With vdW-DF, we obtain for Al$_{3}$B$_{5}$As$_{8}$ (Cm, no. 8) (+2% biaxial strain in the (010) plane) an average DOS within approximately ±0.4 eV of the Fermi level of 0.106 states/eV per atom.
Calculations on Sn2GeSi (R3m) with SevenNet-l3i5 (machine-learned potential) yield a bulk modulus K of 56 GPa.
With GGA-PBE, we obtain for Zn$_{6}$S$_{5}$Se (P3m1, no. 156) (-2% biaxial strain in the (0001) plane) a conduction-band effective mass of 0.17 m₀.
With GGA-PBEsol, we obtain for Cu$_{2}$Pt (P$\bar{3}$m1, no. 164) (remark: doubtful) a Fermi-surface average of v$_{F}$ of 8.453 10⁵ m/s.
Calculations on Ni$_{2}$Pt$_{2}$SiGe$_{3}$ (Pm, no. 6) (-3% biaxial strain in the (001) plane) with PET-OMat-S (machine-learned potential) yield a total energy per atom referenced to zero strain of 17.66 meV atom⁻¹ and an average in-plane stress (tensile positive) of -6.312 GPa.
With GGA-PBEsol, we obtain for GaCo$_{2}$LiO$_{4}$ (C2/m, no. 12) (+3% biaxial strain in the (001) plane) a cell parameter a of 11.33 Å, a length of lattice vector b of 2.911 Å, a lattice parameter c of 4.957 Å, a volumetric mass density of 5.524 g/cm^3, a mean NN distance of 1.958 Å and a minimum distance from Li to its nearest neighbors of 2.111 Å.
Calculations on cobalt triantimonide (CoSb$_{3}$) (Im$\bar{3}$, no. 204) (+1.5% uniaxial strain along [111]) with GGA-PBE (remark: doubtful: the gap is so narrow that the bands may be crossed or inverted) yield a theoretical minimum direct band gap of 0.100 eV. In experiments on CoSb3 (Im-3), the band gap is 0.04 eV (from Shubnikov-de Haas data, p-type).
With LDA, we obtain for CuI (P4/nmm) (-2% uniaxial strain along [110]) a volume of 24 Å^3/atom. In experiments on unstrained CuI (F-43m), the volume is 27.74 Å³/atom (diffraction).
With GGA-PBE, we obtain for SbGaN2 (P3m1) a volume of 17 Å^3/atom.
With GGA-PBEsol, we obtain for Al$_{2}$AgCu$_{2}$ (R$\bar{3}$m, no. 166) an average DOS within approximately ±0.2 eV of the Fermi level of 0.280 states/eV per atom, a Drude plasma energy ħω_p averaged over directions of 6.809 eV, a free-carrier plasma energy in the ab plane of 6.506 eV, a c-axis unscreened plasma energy of 7.378 eV, a direction-averaged ρλ of 10.72 10⁻¹⁶ Ω m² and a resistivity–mean free path product in the basal plane of 10.77 10⁻¹⁶ Ω m².
With MACE-MPA-0 (machine-learned potential), we obtain for Sn$_{2}$PbBaO$_{6}$ (Pmm2, no. 25) a volume of 15 Å^3/atom.
With GGA-PBEsol, we obtain for alpha-germanium(IV) nitride a volume of 12 Å^3/atom.
With GGA-PBEsol, we obtain for Al$_{4}$Pt (Ccce, no. 68) (on the lattice of CoAl4) a mean NN distance of 2.470 Å and an average nearest-neighbor distance at the 8-coordinate Pt site of 2.502 Å.
With PET-OMAD-S (machine-learned potential), we obtain for Al$_{2}$Ru$_{4}$NbTi (P4/mmm, no. 123) (-1% biaxial strain in the (001) plane) a total energy per atom referenced to zero strain of 3.665 meV atom⁻¹ and an average in-plane stress (tensile positive) of -4.267 GPa.
Calculations on PtFe$_{2}$Mn (P3m1, no. 156) with GGA-PBE yield a Drude plasma energy ħω_p averaged over directions of 4.571 eV, a free-carrier plasma energy in the ab plane of 5.019 eV, a c-axis unscreened plasma energy of 3.508 eV, a direction-averaged ρλ of 6.877 10⁻¹⁶ Ω m², a resistivity–mean free path product in the basal plane of 5.575 10⁻¹⁶ Ω m² and an out-of-plane (c-axis) ρλ product of 12.90 10⁻¹⁶ Ω m².
Calculations on Sn$_{2}$Cu$_{3}$Ag$_{3}$ (Pm, no. 6) (+3% shear strain between [010] and [100]) with GGA-PBEsol yield an average DOS within approximately ±0.2 eV of the Fermi level of 0.288 states/eV per atom, a total energy per atom referenced to zero strain of 1.791 meV atom⁻¹ and a stress in shear of 1.185 GPa.
With GGA-PBEsol, we obtain for ZnCa$_{2}$Ge$_{3}$H$_{2}$ (Pm, no. 6) (+1.6% biaxial strain in the (100) plane, other dimensions held) a theoretical VBM–CBM gap of 0.0 eV.
With GGA-PBEsol, we obtain for Sc3LuN (Pm-3m) an average DOS within approximately ±0.2 eV of the Fermi level of 1.563 states/eV per atom, a Voigt–Reuss–Hill shear modulus of 27.63 GPa, a modulus of elasticity (Hill average) of 74.85 GPa, an elastic stiffness coefficient c$_{11}$ of 104.8 GPa, an elastic stiffness coefficient c$_{12}$ of 76.24 GPa and an elastic stiffness coefficient c$_{44}$ of 42.84 GPa.
Calculations on CdK$_{2}$SiSe$_{4}$ (I$\bar{4}$, no. 82) with LAK yield a theoretical minimum direct band gap of 2.677 eV.
With MACE-MPA-0 (machine-learned potential), we obtain for Al$_{7}$Ge$_{2}$Si$_{7}$ (P3m1, no. 156) a volume of 23 Å^3/atom.
With GGA-PBEsol, we obtain for NbTaN$_{2}$ (P$\bar{6}$m2, no. 187) (+1.8% shear strain between [1-100] and [0001]) a mean NN distance of 2.176 Å, a minimum distance from Ta to its nearest neighbors of 2.174 Å and a distance from tantalum to the furthest atom in its first coordination sphere of 2.211 Å.
Calculations on InNaOS (Pmm2, no. 25) with HSE06 yield a theoretical minimum direct band gap of 1.427 eV.
With r2SCAN+D3(BJ), we obtain for NbPtS4 (P-3m1) an enthalpy of formation of -0.9 eV/atom.
Calculations on NbHfCN (P3m1, no. 156) with r²SCAN yield an enthalpy of formation of -1.3 eV/atom.
Calculations on orthorhombic barium titanium oxide (+3% uniaxial strain along [010], other dimensions held) with GW (G0W0 from PBE) yield a theoretical minimum direct band gap of 4.764 eV. Measurements on unstrained BaTiO3 (tetragonal, P4mm) find a smallest direct gap of 3.05 eV (single crystal, 298 K, from k^2 extrapolation, optical absorption edge).
With GFN1-xTB (tight binding), we obtain for SnSi$_{3}$C$_{4}$ (P$\bar{4}$3m, no. 215) (-1.2% uniaxial strain along [111]) a total energy per atom referenced to zero strain of 1.888 meV atom⁻¹ and a uniaxial stress (tension positive) of -4.341 GPa.
Calculations on CuAu-ordered Ga2PAs (P-4m2) (+0.5% biaxial strain in the (001) plane) with GW (G0W0 from PBE) yield a theoretical minimum direct band gap of 1.241 eV. In experiments on GaP0.5As0.5 (alloy, F-43m), the smallest direct gap is 2.04 eV (polycrystal, 1e+17 carriers per cm³, 300 K, electroreflectance).
Calculations on PbO (Pmn21) (+1.6% biaxial strain in the (010) plane, other dimensions held) with LDA (remark: doubtful; without LO-TO splitting) yield a highest Γ-point phonon frequency of 419 cm-1.
Calculations on CuIn2 (Fm-3m) with AM05 yield an average DOS within approximately ±0.2 eV of the Fermi level of 0.335 states/eV per atom and a Fermi-surface average of v$_{F}$ of 12.82 10⁵ m/s.
Calculations on Li$_{2}$H (P$\bar{3}$m1, no. 164) with LDA (remark: doubtful) yield a lattice parameter c of 4.852 Å.
With GGA-PBEsol, we obtain for TaNbSe8 (P422) (+2.4% biaxial strain in the (001) plane) an average DOS within approximately ±0.2 eV of the Fermi level of 0.267 states/eV per atom, a total energy per atom referenced to zero strain of 10.08 meV atom⁻¹ and an average in-plane stress (tensile positive) of 2.937 GPa.
Calculations on Cu2ZnZrSe4 (I-42m) with GGA-PBE yield a conduction-band effective mass of 0.62 m₀.